{"formula": "orthorhombic HfZrMoTiO8", "sg": "P222", "xc": "r2SCAN+D3(BJ)", "largest local spin magnetic moment μ_spin [Bohr magnetons]": 1.193}
{"formula": "monoclinic ordered Ga0.625Al0.375Sb0.75As0.25", "sg": "Cm", "xc": "DFT-r2SCAN", "atomic volume [Å3/atom]": 27.4}
{"formula": "Mo2Co3Al", "sg": "P4/mmm", "xc": "PET-OMat-S (machine-learned potential)", "bulk modulus B_0 [GPa]": 221}
{"formula": "Ni7AlGe2", "sg": "I4/mmm", "case": "+1.5% biaxial strain in the (001) plane, other dimensions held", "xc": "DFT-PBEsol", "calculated VBM–CBM gap [eV]": 0.00}
{"formula": "hexagonal NaNbS2", "sg": "P-6m2", "case": "-1% (0001) biaxial strain", "xc": "DFT-HSE06", "calculated minimum direct band gap [eV]": 1.980, "hole effective mass (harmonic mean over directions) [mₑ]": 0.616, "strain energy E_s [meV/atom]": 2.445, "mean in-plane stress σ_∥ (positive = tensile) [GPa]": -2.240}
{"formula": "hexagonal CaAg2Al", "sg": "P6_3/mmc", "xc": "DFT-r2SCAN", "mass per unit volume [g/cm³]": 5.479, "mean nearest-neighbour (NN) spacing [angstrom]": 2.796, "cell length a [angstrom]": 4.554, "unit-cell edge length c [angstrom]": 9.542, "mean Ag-site bond distance (CN = 10) [angstrom]": 2.945}
{"formula": "alpha-yttrium dicarbide", "case": "under uniaxial strain of +2% in the [110] direction", "expt.": "unstrained YC2 (I4/mmm): volume 13.95 Å³/atom (diffraction)", "xc": "DFT-PBEsol", "atomic volume [Å3/atom]": 13.6}
{"formula": "tetragonal CeNi2P2", "sg": "I4/mmm", "case": "+0.8% (100) biaxial strain", "xc": "r2SCAN-L", "calculated VBM–CBM gap [eV]": 0.00}